Relaxed structures from a DFT study of Ce on Ta's site in Ta3N5 (Cmcm)

They can include metastable forms and reference structures, such as a clean host or a free molecule. Learned potentials proposed many of the starting structures, and made any amorphous part.

A periodic cell (CeN50Ta29, charge -1), relaxed in r2SCAN:
80
Lattice="0 -10.2616 0 0 0 10.2984 -9.6807 -5.1308 0" pbc="T T T"
Ta -7.733 -11.626 0.61
Ta -3.863 -11.615 0.615
N -0.003 -7.049 0.638
Ta -9.679 -6.562 0.559
Ta -5.815 -6.485 0.613
Ta -1.948 -6.495 0.616
N -5.785 -12.233 0.72
N -3.901 -7.102 0.713
N -7.741 -7.116 0.751
N -1.941 -1.978 0.753
N -9.67 -14.99 1.062
N -7.727 -9.779 1.223
N -3.856 -9.762 1.228
N -5.828 -4.631 1.228
N -1.962 -4.644 1.221
N -7.625 -12.517 2.576
Ta -7.76 -8.251 2.571
Ce -0.004 -8.312 2.573
Ta -3.908 -8.203 2.572
N -5.822 -7.519 2.573
N -2.069 -7.38 2.572
Ta -5.789 -3.07 2.573
Ta -1.939 -3.117 2.57
N -0.004 -2.491 2.571
N -3.866 -2.392 2.573
N -7.718 -9.778 3.924
N -3.851 -9.762 3.918
N -5.825 -4.632 3.921
N -1.961 -4.644 3.924
N -9.669 -14.991 4.086
N -5.785 -12.232 4.426
N -7.743 -7.115 4.39
N -3.901 -7.104 4.429
N -1.94 -1.981 4.391
Ta -7.733 -11.625 4.537
Ta -3.864 -11.616 4.535
N -0.003 -7.054 4.511
Ta -5.818 -6.486 4.534
Ta -1.951 -6.491 4.535
Ta 0.001 -1.432 4.59
Ta -7.723 -8.906 5.768
Ta -3.87 -8.885 5.767
Ta 0 -8.933 5.838
Ta -5.805 -3.756 5.767
Ta -1.951 -3.771 5.771
N -7.734 -13.435 5.931
N -9.674 -8.341 5.909
N -5.804 -8.291 5.919
N -1.936 -8.306 5.934
N -3.867 -3.157 5.916
N -7.709 -10.737 6.392
N -3.869 -10.74 6.375
N -5.81 -5.61 6.375
N -1.972 -5.605 6.388
N -0.005 -0.535 6.434
N -5.788 -12.956 7.722
N -9.672 -12.918 7.724
Ta -7.714 -12.277 7.723
Ta -3.853 -12.279 7.724
N -7.729 -7.849 7.724
N -3.874 -7.823 7.724
Ta -9.666 -7.205 7.722
Ta -5.798 -7.15 7.723
Ta -1.934 -7.144 7.726
N -1.938 -2.722 7.721
N -0.002 -0.535 9.009
N -7.7 -10.738 9.055
N -3.866 -10.74 9.068
N -5.806 -5.61 9.067
N -1.969 -5.606 9.053
N -7.735 -13.439 9.517
N -9.677 -8.342 9.537
N -5.805 -8.292 9.529
N -1.936 -8.305 9.516
N -3.868 -3.157 9.532
Ta -0.001 -8.934 9.603
Ta -7.727 -8.901 9.673
Ta -3.874 -8.885 9.674
Ta -5.808 -3.757 9.677
Ta -1.954 -3.773 9.671

A periodic cell (CeN50Ta29, charge +1), relaxed in r2SCAN with forces of up to 0.52 eV/Å left:
80
Lattice="0 -10.2616 0 0 0 10.2984 -9.6807 -5.1308 0" pbc="T T T"
Ta -7.675 -11.631 0.598
Ta -3.838 -11.617 0.631
N -0.001 -7.187 0.561
Ta -9.678 -6.581 0.558
Ta -5.835 -6.487 0.626
Ta -1.997 -6.501 0.603
N -5.774 -12.227 0.711
N -3.904 -7.104 0.71
N -7.735 -7.145 0.761
N -1.943 -2.022 0.755
N -7.733 -9.801 1.208
N -3.854 -9.757 1.23
N -1.948 -4.671 1.208
N -5.828 -4.625 1.227
N -0.021 -0.068 1.883
Ce -9.677 -13.34 2.574
N -7.622 -12.483 2.572
Ta -7.77 -8.285 2.574
Ta -3.912 -8.2 2.573
N -5.801 -7.519 2.573
N -2.057 -7.348 2.572
Ta -1.919 -3.155 2.574
Ta -5.775 -3.067 2.574
N -0.002 -2.722 2.572
N -3.878 -2.382 2.572
N -0.018 -0.088 3.238
N -7.723 -9.8 3.938
N -3.846 -9.757 3.918
N -1.956 -4.67 3.937
N -5.829 -4.625 3.921
N -5.776 -12.229 4.432
N -7.736 -7.145 4.384
N -3.905 -7.105 4.435
N -1.945 -2.021 4.388
Ta -3.839 -11.616 4.52
Ta -5.838 -6.486 4.522
Ta -1.998 -6.497 4.545
Ta -7.679 -11.627 4.553
N -0.001 -7.188 4.588
Ta 0.001 -1.437 4.583
Ta -7.741 -8.88 5.764
Ta -3.908 -8.888 5.758
Ta -5.773 -3.758 5.76
Ta -1.947 -3.748 5.766
N -9.679 -8.275 5.935
N -5.827 -8.284 5.933
N -3.852 -3.153 5.929
N -7.706 -13.443 5.967
Ta -0.002 -8.698 6.014
N -1.969 -8.312 5.971
N 0 -0.394 6.268
N -7.684 -10.722 6.386
N -3.865 -10.731 6.366
N -5.809 -5.602 6.367
N -1.999 -5.593 6.383
N -5.742 -12.909 7.724
N -9.678 -12.822 7.726
Ta -7.569 -12.201 7.726
Ta -3.811 -12.234 7.725
N -7.779 -7.773 7.721
N -3.931 -7.788 7.724
Ta -9.667 -7.063 7.718
Ta -5.845 -7.11 7.722
Ta -2.094 -7.071 7.725
N -1.896 -2.646 7.721
N -7.665 -10.72 9.057
N -3.853 -10.731 9.079
N -5.809 -5.602 9.077
N -2.016 -5.591 9.058
N -0.001 -0.394 9.181
Ta -0.004 -8.7 9.435
N -7.708 -13.442 9.484
N -9.679 -8.28 9.504
N -5.829 -8.285 9.515
N -1.97 -8.311 9.479
N -3.853 -3.153 9.518
Ta -7.741 -8.881 9.685
Ta -3.913 -8.887 9.685
Ta -5.774 -3.76 9.684
Ta -1.949 -3.75 9.683

A periodic cell (CeN50Ta29, atomic moments summing to 0.8 μB), relaxed in r2SCAN with forces of up to 0.32 eV/Å left:
80
Lattice="0 -10.2616 0 0 0 10.2984 -9.6807 -5.1308 0" pbc="T T T"
Ta -9.678 -6.551 0.548
Ta -7.686 -11.626 0.603
Ta -3.839 -11.615 0.629
N -0.002 -7.158 0.551
Ta -5.834 -6.486 0.623
Ta -1.987 -6.498 0.608
N -5.774 -12.224 0.707
N -3.905 -7.103 0.706
N -7.734 -7.14 0.754
N -1.943 -2.013 0.752
N -7.722 -9.795 1.21
N -3.856 -9.755 1.23
N -1.96 -4.665 1.21
N -5.828 -4.623 1.226
N -0.003 -0.091 1.906
Ta -5.776 -13.32 2.571
N -7.613 -12.472 2.568
Ta -7.778 -8.275 2.571
Ta -3.912 -8.192 2.572
Ce 0.001 -8.243 2.56
N -5.802 -7.507 2.572
N -2.07 -7.339 2.568
Ta -1.912 -3.146 2.578
N -0.003 -2.735 2.578
N -3.878 -2.373 2.571
N -0.015 -0.101 3.272
N -7.714 -9.796 3.934
N -3.848 -9.756 3.915
N -1.958 -4.667 3.937
N -5.832 -4.623 3.917
N -5.778 -12.228 4.432
N -7.734 -7.144 4.392
N -3.904 -7.104 4.435
N -1.949 -2.019 4.397
Ta -7.692 -11.627 4.542
Ta -3.843 -11.615 4.521
Ta -5.837 -6.485 4.522
Ta -1.985 -6.498 4.535
N 0 -7.171 4.585
Ta 0 -1.428 4.617
Ta -7.741 -8.881 5.761
Ta -3.905 -8.884 5.756
Ta -5.776 -3.756 5.757
Ta -1.947 -3.75 5.771
N -9.678 -8.304 5.934
N -5.823 -8.283 5.931
N -3.858 -3.151 5.928
N -7.707 -13.442 5.96
Ta -0.002 -8.717 5.991
N -1.968 -8.311 5.961
N -0.001 -0.402 6.317
N -7.682 -10.725 6.383
N -3.867 -10.73 6.367
N -5.803 -5.6 6.367
N -2.008 -5.597 6.381
N -5.749 -12.913 7.723
N -9.679 -12.845 7.718
Ta -7.584 -12.207 7.722
Ta -3.816 -12.238 7.725
N -7.764 -7.781 7.724
N -3.924 -7.793 7.721
Ta -9.666 -7.082 7.732
Ta -5.839 -7.11 7.723
Ta -2.078 -7.075 7.724
N -1.911 -2.66 7.721
N -7.666 -10.72 9.053
N -3.853 -10.729 9.076
N -5.806 -5.598 9.073
N -2.018 -5.59 9.055
N -9.674 -5.53 9.136
Ta -0.004 -8.712 9.445
N -7.709 -13.437 9.489
N -5.824 -8.282 9.517
N -1.969 -8.307 9.484
N 0 -3.171 9.516
N -3.857 -3.15 9.52
Ta -7.744 -8.88 9.681
Ta -3.909 -8.883 9.686
Ta -5.779 -3.754 9.683
Ta -1.948 -3.748 9.685

A periodic cell (CeN50Ta29, charge -1), relaxed in r2SCAN with forces of up to 0.12 eV/Å left:
80
Lattice="0 -10.2616 0 0 0 10.2984 -9.6807 -5.1308 0" pbc="T T T"
Ta -7.745 -11.638 0.634
Ta -3.87 -11.628 0.628
Ta -9.677 -6.5 0.567
Ta -5.803 -6.497 0.629
Ta -1.926 -6.51 0.634
N 0 -7.095 0.745
N -5.809 -12.224 0.761
N -7.747 -7.085 0.754
N -3.874 -7.095 0.76
N -1.935 -1.957 0.756
N -7.745 -9.787 1.232
N -3.901 -9.777 1.233
N -0.005 -9.78 1.168
N -1.95 -4.66 1.232
N -5.788 -4.647 1.233
N -0.007 -2.504 2.502
N -7.747 -12.707 2.568
Ta -7.75 -8.267 2.559
Ta -0.014 -8.287 2.584
Ta -3.893 -8.242 2.564
N -5.817 -7.558 2.556
N -1.943 -7.584 2.569
Ta -5.817 -3.112 2.566
Ta -1.961 -3.138 2.557
N -3.877 -2.428 2.553
N -9.676 -15.019 3.79
N -7.73 -9.796 3.913
N -3.872 -9.767 3.929
N -1.938 -4.671 3.912
N -5.799 -4.638 3.93
N -9.68 -12.236 4.361
N -5.787 -12.216 4.353
N -7.738 -7.124 4.355
N -3.895 -7.082 4.355
N -1.955 -2.006 4.354
Ta -0.006 -1.433 4.406
Ta -7.728 -11.65 4.544
Ta -3.859 -11.622 4.531
Ta -5.823 -6.493 4.535
Ta -1.952 -6.523 4.547
Ta -7.741 -8.907 5.742
Ta -1.931 -3.778 5.738
Ta -3.903 -8.875 5.766
Ta -5.766 -3.744 5.766
Ce -9.67 -14.073 5.913
N -9.675 -8.471 5.919
N -5.806 -8.256 5.913
N -3.863 -3.124 5.916
N -7.618 -13.309 5.964
N -2.046 -8.186 5.968
N -0.04 -0.77 6.253
N -7.659 -10.724 6.38
N -3.856 -10.732 6.375
N -5.827 -5.6 6.376
N -2.024 -5.596 6.379
Ta -3.841 -12.266 7.732
N -7.734 -7.86 7.73
Ta -9.672 -7.212 7.693
Ta -5.813 -7.135 7.736
N -1.933 -2.738 7.732
N -5.754 -12.95 7.772
Ta -7.674 -12.221 7.759
N -3.91 -7.816 7.772
Ta -1.973 -7.094 7.76
N -9.67 -12.748 7.852
N -9.668 -5.602 9.003
N -7.697 -10.72 9.098
N -3.858 -10.734 9.074
N -5.809 -5.603 9.075
N -1.967 -5.593 9.098
N -7.724 -13.424 9.549
N -1.949 -8.3 9.545
N -9.679 -8.305 9.569
N -5.816 -8.276 9.562
N -3.86 -3.143 9.564
Ta -7.744 -8.876 9.689
Ta -3.886 -8.885 9.68
Ta 0 -8.873 9.655
Ta -5.799 -3.755 9.682
Ta -1.944 -3.748 9.689

A periodic cell (CeN50Ta29, charge +1), relaxed in r2SCAN with forces of up to 0.36 eV/Å left:
80
Lattice="0 -10.2616 0 0 0 10.2984 -9.6807 -5.1308 0" pbc="T T T"
Ta -7.722 -11.651 0.641
Ta -3.871 -11.614 0.635
Ta -9.67 -6.503 0.629
Ta -5.791 -6.486 0.637
Ta -1.935 -6.521 0.641
N -9.674 -12.247 0.756
N -5.806 -12.235 0.767
N -7.728 -7.082 0.773
N -3.861 -7.103 0.769
N -1.943 -1.952 0.772
N -9.676 -14.918 1.194
N -7.655 -9.811 1.246
N -3.86 -9.769 1.24
N -2.014 -4.678 1.245
N -5.811 -4.639 1.239
N -9.677 -7.69 2.428
Ta -7.658 -8.3 2.543
Ta -2.03 -3.169 2.547
N -7.754 -12.68 2.59
Ta -3.852 -8.236 2.589
Ta -0.005 -8.247 2.619
N -5.771 -7.575 2.562
N -1.919 -7.548 2.589
Ta -5.838 -3.108 2.595
N -3.904 -2.443 2.565
N -9.674 -14.958 3.853
N -3.879 -9.758 3.941
N -5.798 -4.627 3.94
N -1.897 -4.644 3.95
N -7.76 -9.779 3.951
Ta -9.673 -6.565 4.105
N -7.72 -7.096 4.29
N -1.951 -1.965 4.296
N -9.678 -12.279 4.418
N -5.807 -12.213 4.404
N -3.864 -7.076 4.395
Ta -3.87 -11.604 4.523
Ta -5.796 -6.47 4.527
Ta -7.769 -11.642 4.589
Ta -1.901 -6.505 4.586
Ta -7.703 -8.835 5.748
Ta -3.881 -8.87 5.789
Ta -5.792 -3.737 5.798
Ta -1.964 -3.697 5.751
N -5.831 -8.279 5.915
N -9.665 -7.921 5.885
N -3.835 -3.152 5.913
N -7.671 -13.364 5.979
Ce -0.002 -9.163 6.011
N -2.003 -8.224 5.976
N -9.667 -6.407 6.125
N -7.818 -10.68 6.399
N -3.821 -10.734 6.374
N -5.838 -5.606 6.375
N -1.857 -5.543 6.399
N -5.762 -12.923 7.744
Ta -7.708 -12.22 7.741
Ta -1.95 -7.082 7.742
N -9.675 -12.833 7.824
Ta -3.842 -12.254 7.759
N -7.738 -7.886 7.779
N -3.903 -7.789 7.751
Ta -5.812 -7.123 7.763
N -1.924 -2.748 7.77
Ta -9.668 -7.223 7.963
N -9.673 -5.575 8.983
N -7.715 -10.733 9.104
N -3.856 -10.732 9.085
N -5.812 -5.601 9.085
N -1.948 -5.599 9.104
N -7.728 -13.416 9.536
N -1.941 -8.284 9.537
N -5.792 -8.279 9.571
N -3.876 -3.148 9.566
Ta -9.68 -13.947 9.715
Ta -7.694 -8.906 9.703
Ta -3.867 -8.876 9.696
N -9.674 -8.345 9.652
Ta -1.981 -3.773 9.71
Ta -5.809 -3.746 9.698

A periodic cell (CeN50Ta29, atomic moments summing to 0.8 μB), relaxed in r2SCAN with forces of up to 0.21 eV/Å left:
80
Lattice="0 -10.2616 0 0 0 10.2984 -9.6807 -5.1308 0" pbc="T T T"
Ta -7.738 -11.628 0.635
Ta -3.871 -11.613 0.628
Ta -9.674 -6.496 0.584
Ta -5.801 -6.483 0.631
Ta -1.931 -6.495 0.64
N -5.808 -12.218 0.768
N -7.743 -7.078 0.759
N -3.87 -7.083 0.766
N 0.001 -7.089 0.751
N -1.937 -1.945 0.762
N -7.726 -9.784 1.236
N -3.887 -9.763 1.236
N -0.004 -9.771 1.171
N -5.794 -4.633 1.236
N -1.959 -4.647 1.237
N -9.68 -7.622 2.494
N -7.75 -12.696 2.578
Ta -7.718 -8.268 2.551
Ta -0.012 -8.271 2.584
Ta -3.881 -8.231 2.57
N -5.803 -7.555 2.555
N -1.934 -7.558 2.576
Ta -5.822 -3.103 2.576
Ta -1.98 -3.13 2.555
N -3.88 -2.42 2.564
N 0.001 -9.871 3.799
N -7.729 -9.791 3.921
N -3.87 -9.754 3.936
N -5.807 -4.624 3.937
N -1.936 -4.649 3.923
N -7.727 -7.127 4.34
Ta -9.673 -6.571 4.324
N -5.794 -12.2 4.371
N -3.889 -7.066 4.363
N -0.005 -7.122 4.382
N -1.944 -1.978 4.352
Ta -7.736 -11.644 4.549
Ta -3.862 -11.609 4.531
Ta -5.816 -6.478 4.534
Ta -1.948 -6.504 4.551
Ta -7.72 -8.885 5.747
Ta -1.954 -3.748 5.748
Ta -3.903 -8.863 5.771
Ta -5.78 -3.734 5.781
Ce -0.01 -8.974 5.926
N -9.675 -8.36 5.895
N -5.81 -8.249 5.918
N -3.864 -3.115 5.917
N -7.636 -13.319 5.968
N -2.048 -8.171 5.97
N -9.587 -5.952 6.239
N -7.727 -10.707 6.384
N -3.842 -10.718 6.378
N -5.83 -5.594 6.377
N -1.973 -5.566 6.387
Ta -3.846 -12.248 7.739
N -7.739 -7.871 7.745
Ta -5.817 -7.121 7.745
N -1.927 -2.711 7.738
N -5.762 -12.931 7.767
Ta -7.69 -12.221 7.757
N -3.913 -7.793 7.773
N -0.001 -7.634 7.839
Ta -9.668 -7.186 7.776
Ta -1.981 -7.079 7.765
N -0.004 -0.448 8.999
N -7.701 -10.719 9.099
N -3.864 -10.72 9.08
N -5.815 -5.591 9.079
N -1.965 -5.579 9.102
N -7.729 -13.413 9.543
N -1.951 -8.278 9.544
N -9.678 -8.298 9.594
N -5.814 -8.265 9.569
N -3.864 -3.132 9.563
Ta -7.734 -8.876 9.687
Ta -3.888 -8.87 9.688
Ta -0.006 -8.839 9.678
Ta -5.802 -3.741 9.688
Ta -1.953 -3.738 9.695

A periodic cell (CeN50Ta29, charge +3), relaxed in r2SCAN with forces of up to 1.28 eV/Å left:
80
Lattice="0 -10.2616 0 0 0 10.2984 -9.6807 -5.1308 0" pbc="T T T"
Ta -0.009 -1.468 0.538
Ta -7.753 -11.661 0.637
Ta -3.9 -11.614 0.616
Ta -5.8 -6.487 0.617
Ta -1.942 -6.534 0.647
N -5.82 -12.238 0.738
N -0.008 -7.151 0.704
N -7.75 -7.117 0.737
N -3.882 -7.11 0.73
N -1.952 -1.984 0.738
N -0.018 -9.898 1.044
N -7.715 -9.799 1.224
N -3.864 -9.773 1.234
N -1.985 -4.666 1.222
N -5.834 -4.641 1.232
Ta -7.665 -8.287 2.51
Ta -2.05 -3.156 2.511
N -0.011 -2.559 2.502
N -7.689 -12.584 2.603
Ce -0.015 -8.419 2.64
Ta -3.899 -8.224 2.57
N -5.801 -7.539 2.551
N -2.016 -7.436 2.598
Ta -5.814 -3.098 2.572
N -3.903 -2.414 2.557
N -7.681 -9.748 3.933
N -3.854 -9.748 3.923
N -5.86 -4.62 3.93
N -1.992 -4.616 3.932
N -7.724 -7.075 4.335
N -1.976 -1.947 4.343
N -5.794 -12.221 4.406
N -3.905 -7.095 4.399
Ta -0.008 -1.856 4.372
Ta -7.681 -11.577 4.511
Ta -3.887 -11.596 4.532
N -0.012 -7.013 4.537
Ta -5.808 -6.467 4.544
Ta -2.011 -6.441 4.507
N -0.019 -10.088 4.631
Ta -7.69 -8.899 5.805
Ta -3.901 -8.872 5.765
Ta -2.019 -3.767 5.809
Ta -5.804 -3.743 5.772
N -5.815 -8.25 5.912
N -0.006 -3.163 5.9
N -3.885 -3.122 5.904
N -0.001 -0.193 5.867
N -7.716 -13.407 5.964
Ta -0.013 -8.386 6.014
N -1.982 -8.28 5.971
N -7.658 -10.715 6.387
N -3.876 -10.721 6.37
N -5.808 -5.593 6.376
N -2.071 -5.585 6.385
N -5.772 -12.937 7.736
Ta -3.865 -12.236 7.727
N -7.739 -7.848 7.724
N -3.923 -7.812 7.743
Ta -5.818 -7.113 7.731
N -1.958 -2.707 7.715
Ta -7.622 -12.207 7.785
N -0.01 -7.589 7.799
Ta -2.064 -7.072 7.786
Ta -0.003 -2.165 7.854
N -0.004 -0.505 8.861
N -7.683 -10.732 9.094
N -3.881 -10.736 9.08
N -5.823 -5.605 9.078
N -2.021 -5.599 9.094
N -7.752 -13.433 9.507
N -5.807 -8.286 9.54
N -1.945 -8.304 9.508
N -3.894 -3.156 9.536
N -0.011 -3.217 9.502
Ta -0.012 -8.902 9.627
Ta -7.676 -8.903 9.688
Ta -3.881 -8.89 9.69
Ta -5.821 -3.765 9.691
Ta -2.029 -3.774 9.693

A periodic cell (CeN100Ta59, charge -1), relaxed in r2SCAN:
160
Lattice="5.8084 -5.1308 10.2984 5.8084 -5.1308 -10.2984 13.553 5.1308 0" pbc="T T T"
Ta 15.496 -1.364 -9.675
N 13.561 -1.969 -9.54
N 5.812 -4.734 -9.25
Ta 9.697 -3.072 -7.724
Ta 13.559 -3.104 -7.724
N 11.626 -2.405 -7.724
N 15.491 -2.426 -7.723
N 9.644 -4.635 -6.383
N 13.547 -4.645 -6.382
N 15.53 0.487 -6.382
N 5.815 -4.735 -6.197
N 9.7 -1.981 -5.865
N 13.561 -1.969 -5.907
N 17.422 -1.996 -5.902
N 21.298 -1.994 -5.903
Ta 9.673 -6.49 -5.777
N 5.808 -1.924 -5.783
Ta 7.749 -1.36 -5.755
Ta 11.621 -1.372 -5.756
Ta 15.496 -1.363 -5.772
Ta 19.36 -1.436 -5.696
Ta 9.68 -3.759 -4.531
Ta 13.555 -3.763 -4.537
Ta 17.413 -3.779 -4.527
Ta 15.496 1.367 -4.532
Ta 5.81 -3.8 -4.445
N 3.874 -3.168 -4.362
N 7.747 -3.167 -4.358
N 11.625 -3.17 -4.378
N 15.488 -3.168 -4.388
N 19.361 -3.202 -4.366
N 13.547 1.949 -4.404
N 9.686 -5.617 -3.939
N 13.558 -5.613 -3.937
N 7.776 -0.471 -3.894
N 11.626 -0.487 -3.917
N 15.486 -0.491 -3.927
N 19.358 -0.527 -3.835
N 11.618 -7.813 -2.604
Ta 9.678 -7.147 -2.582
Ta 13.563 -7.144 -2.583
N 9.686 -2.698 -2.569
N 13.559 -2.702 -2.575
N 17.419 -2.726 -2.57
N 21.3 -2.718 -2.575
Ta 19.361 -2.053 -2.55
Ta 3.87 -2.016 -2.566
Ta 7.754 -2.013 -2.565
Ta 11.623 -2.028 -2.571
Ta 15.494 -2.028 -2.576
N 11.61 2.405 -2.578
N 15.492 2.413 -2.574
Ta 13.553 3.078 -2.598
N 5.809 -2.682 -2.545
N 9.644 -5.602 -1.254
N 13.585 -5.602 -1.254
N 17.435 -5.618 -1.231
N 21.295 -5.622 -1.221
N 3.878 -0.486 -1.21
N 7.751 -0.482 -1.212
N 11.611 -0.496 -1.224
N 15.505 -0.495 -1.227
N 19.353 -0.49 -1.204
N 9.682 -8.298 -0.786
N 13.555 -8.298 -0.79
N 3.874 -3.168 -0.754
N 7.743 -3.159 -0.75
N 11.617 -3.169 -0.759
N 15.487 -3.164 -0.759
N 13.552 1.929 -0.782
N 9.679 1.963 -0.76
Ta 11.618 -8.931 -0.705
N 19.355 -3.182 -0.744
Ta 5.808 -3.767 -0.605
Ta 9.676 -3.767 -0.625
Ta 13.555 -3.767 -0.626
Ta 17.421 -3.769 -0.614
Ta 21.303 -3.764 -0.617
Ta 7.746 1.368 -0.612
Ta 11.604 1.352 -0.622
Ta 15.504 1.354 -0.623
Ta 13.552 3.695 0.549
N 11.617 -7.053 0.635
Ta 9.673 -6.49 0.61
Ta 13.558 -6.49 0.607
Ta 17.43 -6.503 0.608
Ta 3.865 -1.358 0.629
Ta 7.742 -1.367 0.626
Ta 11.613 -1.381 0.621
Ta 15.487 -1.379 0.619
Ta 19.356 -1.371 0.622
N 15.509 -7.112 0.717
N 21.278 -1.983 0.721
N 5.802 -1.962 0.765
N 9.676 -1.965 0.765
N 13.552 -1.967 0.763
N 17.419 -1.983 0.764
N 11.614 3.135 0.753
N 15.49 3.138 0.754
N 17.416 -4.657 1.229
N 5.806 -4.648 1.236
N 9.675 -4.64 1.218
N 13.553 -4.641 1.217
N 21.338 -4.643 1.233
N 3.835 0.496 1.234
N 7.738 0.486 1.233
N 11.606 0.469 1.226
N 15.494 0.47 1.225
Ce 11.617 -8.326 2.575
N 9.559 -7.376 2.575
N 13.676 -7.372 2.575
Ta 5.796 -3.107 2.574
Ta 9.672 -3.116 2.575
Ta 13.546 -3.119 2.575
Ta 17.413 -3.119 2.575
Ta 21.28 -3.079 2.574
N 3.865 -2.426 2.575
N 7.74 -2.432 2.575
N 11.612 -2.441 2.575
N 15.483 -2.44 2.575
N 19.351 -2.422 2.575
Ta 11.62 2.004 2.575
Ta 15.476 2.005 2.575
N 13.55 2.656 2.575
N 17.416 -4.657 3.921
N 5.806 -4.648 3.913
N 9.676 -4.64 3.932
N 13.553 -4.641 3.933
N 11.606 0.469 3.924
N 15.495 0.47 3.925
N 5.801 -1.962 4.384
N 9.676 -1.965 4.385
N 13.551 -1.967 4.386
N 17.419 -1.982 4.386
N 21.278 -1.983 4.428
Ta 9.672 -6.49 4.54
Ta 7.741 -1.367 4.525
Ta 11.612 -1.381 4.53
Ta 15.486 -1.379 4.532
Ta 19.355 -1.371 4.528
Ta 5.809 -3.768 5.753
Ta 9.677 -3.766 5.775
Ta 13.556 -3.767 5.776
Ta 17.422 -3.769 5.764
Ta 15.505 1.353 5.772
N 3.875 -3.168 5.904
N 7.743 -3.159 5.9
N 11.618 -3.169 5.909
N 15.488 -3.164 5.909
N 9.644 -5.602 6.403
N 11.61 -0.496 6.374
N 15.505 -0.495 6.377
N 19.353 -0.49 6.354
N 9.686 -2.697 7.719
N 13.559 -2.701 7.726
Ta 11.623 -2.027 7.722
Ta 15.494 -2.028 7.726
N 19.359 -0.526 8.984
N 11.624 -3.17 9.528
Ta 9.679 -3.758 9.68
